Computed values

Crystal; Space group; System; Theory; Remark; Formation energy [eV per atom]; experiment
Ni3Pd3Cd2; P-6m2; 1 + 1 superlattice; DFT (r2SCAN); -; -0.04; -
Mn2CoNiSi2; Pmc21; 1 + 1 superlattice; optB88-vdW; doubtful: it includes the strain energy of another functional's geometry; -0.38; -
PtMg3 intermetallic; Pm-3m, no. 221; -; hybrid DFT (HSE06); -; -0.52; PtMg3 (P63cm): formation enthalpy = -215.6 kJ/mol, or -0.5586 eV/atom (powder, 298 K, solution calorimetry)
BaSr3In4P4; I4mm; -; DFT (r2SCAN); -; -0.86; -